Simulation summary

Task: estimate the HSE06@PBE result for AlIn2Ga5As8 (space group I-4m2).
Answer: calculated energy band gap 1.0 eV

Q: What does hybrid DFT (HSE06) give for ordered TlCl0.5Br0.5 (11-20) (space group R-3m) (4.5 Å film)?
A: The CBM depth below vacuum is 1.9 eV.

Task: estimate the DFT (PBEsol) result for Sr2HfTiO6 (space group P4mm).
Answer: lattice constant a 5.624 Å, c-axis length 4.087 Å, crystal density 6.391 g/cm3, mean nearest-neighbour distance 2.079 Å and mean Sr–neighbor distance (12 nearest neighbors) 2.844 Å

Q: What does LAK give for the (001) surface of LiAlO2 (space group P41212) (6.3 Å film)?
A: The CBM depth below vacuum is 2.3 eV.

Q: What does DFT (PBEsol) give for Al at the Si position in YNi2Si2 (space group I4/mmm) (1 in 10)?
A: The lattice constant a is 3.941 Å, the c-axis length is 9.482 Å, the avg. dopant–NN distance (5 neighbors) is 2.380 Å and the relative change in volume per atom is 1.194 %.

Task: estimate the DFT (PBEsol) result for a neutral Si self-interstitial in CaF2-type cobalt disilicide (48-atom cell).
Answer: electronic density of states near the Fermi level (within about 0.4 eV) 0.258 states/eV per atom

Task: estimate the rev-vdW-DF2 result for In at the Pb position (site 3 of 4) in Pb2ZnO3 (space group P4mm) (25% In).
Answer: lattice constant a 4.000 Å, c-axis length 13.31 Å, avg. dopant–NN distance (4 neighbors) 2.237 Å and relative change in volume per atom -1.099 %

Q: What does DFT (r2SCAN) give for NbSiC2 (space group R3m)?
A: The electronic density of states near the Fermi level (within about 0.4 eV) is 0.376 states/eV per atom.

Q: What does rigid-ion Morse (force field) give for the (11-20) surface of MgZn3O4 (space group P3m1) (8.1 Å film)?
A: The γ_surf is 1.3 J/m².

Q: What does DFT (PBE) give for WC-type niobium nitride (11-20) (14.8 Å film)?
A: The γ_surf is 2.8 J/m².

Q: What does DFT (PBEsol) give for Nb2TiVSe8 (space group C2/m)?
A: The V/N is 20 Å³/atom.

Task: estimate the PBEsol0 result for O substituting for F in PbFCl (space group P63/mmc) (25% O) (remark: doubtful: the moment doesn't fit the electron count, so bands are partly filled on this k-mesh).
Answer: calculated largest energy gap near the Fermi level 1.837 eV, calculated energy gap between occupied and unoccupied states 0.000 eV, total magnetic moment per cell 0.890 μB and largest local magnetic moment (spin contribution) 0.662 μB
Experimentally, undoped PbFCl (P4/nmm) has a band gap of 5.2 eV (single crystal, reflection spectroscopy).

Q: What does DFT (PBEsol) give for Pb6S5Se (010) (space group C2/m) (12.6 Å film)?
A: The mean nearest-neighbour distance is 2.758 Å, the film thickness measured between the outermost atomic centers is 10.56 Å and the shortest interatomic distance is 2.723 Å.

Task: estimate the WC result for MgZnGa4O8 (space group F-43m).
Answer: orientationally averaged effective hole mass (harmonic average) 2.352 mₑ

Task: estimate the r2SCAN+rVV10 result for a neutral missing Cd atom in Na2SrCdSb2 (space group Pmc21) (24-atom cell, from the pure elements) (remark: doubtful: it includes the strain energy of another functional's geometry).
Answer: formation enthalpy 2.0 eV

Task: estimate the DFT (PBEsol) result for Fe at the Pt position in ThPt2Si2 (space group Immm) (under -1.2% of biaxial strain in the (100) plane, 25% Fe).
Answer: electronic density of states near the Fermi level (within about 0.4 eV) 0.615 states/eV per atom, spin polarisation of the electronic states near the Fermi level 3.80 %, total magnetic moment per cell 1.44 μB and largest local magnetic moment (spin contribution) 1.329 μB

Task: estimate the DFT (PBEsol) result for Ti2Sn (space group P63/mmc).
Answer: lattice constant a 4.689 Å, c-axis length 5.561 Å, crystal density 6.725 g/cm3, mean nearest-neighbour distance 2.732 Å and shortest interatomic distance 2.707 Å
When Ti2Sn (P63/mmc) is measured, a = 4.65 Å (hP6).

Q: What does DFT (PBEsol) give for a film with its surfaces parallel to the (11-20) planes of cadmium sulfide (about 8 Å thick)?
A: The lattice constant a is 6.721 Å, the b-axis lattice constant is 7.153 Å, the mean nearest-neighbour distance is 2.463 Å and the thickness between the outermost atoms is 6.479 Å.

Q: What does DFT (PBEsol) give for β-Mn-type Mo3Al2C?
A: The electronic density of states near the Fermi level (within about 0.4 eV) is 0.657 states/eV per atom.

Task: estimate the DFT (r2SCAN) result for Pt3Pd2 (001) (space group C2/m) (13.1 Å film) (remark: doubtful: it includes the strain energy of another functional's geometry).
Answer: γ_surf 1.8 J/m²

Q: What does PET-OMAD-S (machine-learned potential) give for TiSnS4 (space group P2/m) (remark: doubtful: it includes the strain energy of another functional's geometry)?
A: The E_f is -0.8 eV atom⁻¹.

Task: estimate the DFT (PBEsol) result for FePd (space group P63/mmc) (remark: without LO-TO splitting).
Answer: ω_max(Γ) 249 1/cm

Q: What does DFT (r2SCAN) give for a neutral missing Cd atom in orthorhombic cadmium stannate (28-atom cell)?
A: The total magnetic moment per cell is 2 μB and the largest local magnetic moment (spin contribution) is 0.279 μB.

Task: estimate the vdW-DF-C09 result for CsRbHfF6 (space group P3m1).
Answer: transverse sound velocity vt of the polycrystalline aggregate 1.778 km s⁻¹ and Debye temperature derived from elastic moduli 228.9 K

Q: What does hybrid DFT (HSE06) give for a neutral Ge-on-Si antisite in ordered Si0.5Ge0.5 (space group Pmma) (32-atom cell)?
A: The calculated largest energy gap near the Fermi level is 0.913 eV and the calculated energy gap between occupied and unoccupied states is 0.913 eV.
Experiment gives Si0.5Ge0.5 (alloy, amorphous) an optical gap of 1.45 eV (film, hydrogenated a-Si,Ge:H, about 50 at.% Ge, glow discharge, Tauc plot).

Task: estimate the rev-vdW-DF2 result for the (111) surface of NiSi2 (space group Fm-3m) (6.2 Å film).
Answer: electronic density of states near the Fermi level (within about 0.2 eV) 0.429 states/eV per atom

Task: estimate the DFT (PBE) result for the (001) surface of alpha-cristobalite SiO2 (space group P41212) (7.1 Å film).
Answer: calculated minimum direct band gap 3.536 eV
In experiments on bulk SiO2 (P42/mnm), the optical gap is 8.75 eV (single crystal, 290 K, optical absorption threshold).

Task: estimate the DFT (PBE) result for an ultrathin sheet of 2H-tungsten disulfide (3 layers).
Answer: CBM depth below vacuum 4.0 eV
Measurements on WS2 (R3m) find an electron affinity of 3.62 eV (film, 1 layer, inverse photoemission with UPS).

Q: What does LAK give for cesium hexachlorogermanate (111) (space group Fm-3m) (22.8 Å film)?
A: The CBM depth below vacuum is 4.1 eV.

Task: estimate the DFT (PBEsol) result for 3C-gallium phosphide (110) (17.3 Å film).
Answer: mean nearest-neighbour distance 2.342 Å, film thickness measured between the outermost atomic centers 15.81 Å and shortest interatomic distance 2.318 Å

Task: estimate the SevenNet-0 (machine-learned potential) result for O at the P position (site 3 of 3) in TaNb3AsP3 (space group Cm) (1 in 9).
Answer: substitution energy E_sub -0.2 eV

Task: estimate the DFT (r2SCAN) result for Br substituting for S in Ge4STe3 (space group Cm) (1 in 4).
Answer: lattice constant a 12.07 Å, b-axis lattice constant 8.182 Å, c-axis length 4.372 Å, avg. dopant–NN distance (3 neighbors) 2.948 Å and relative change in volume per atom 0.939 %